With PBE+rVV10L, we obtain for the (10-10) facet of Pb<sub>2</sub>AlCo<sub>2</sub> (space group P-3m1) (10.4 Å slab) an electronic density of states near the Fermi level (within about 0.2 eV) of 0.960 states/eV per atom.
Calculations on the (100) facet of In<sub>4</sub>CuAg (space group I422) (6.9 Å slab) with DFT (r2SCAN) yield an electronic density of states near the Fermi level (within about 0.2 eV) of 0.418 states/eV per atom.
Calculations on CrSb2 (space group Pnnm) with DFT (r2SCAN) (remark: not the ground state) yield an electronic density of states near the Fermi level (within about 0.2 eV) of 0.290 states/eV per atom, a spin polarisation near the Fermi level of -33.49 % and a maximum spin magnetic moment on a single atom of 3.156 μB. Experimentally, CrSb2 (Pnnm) has an ordered moment of 1.94 μB (marcasite, for Cr, neutron diffraction).
Calculations on the (11-20) facet of WTaN<sub>2</sub> (space group P-6m2) (5.8 Å slab) with DFT (PBE) yield an electronic density of states near the Fermi level (within about 0.2 eV) of 0.603 states/eV per atom.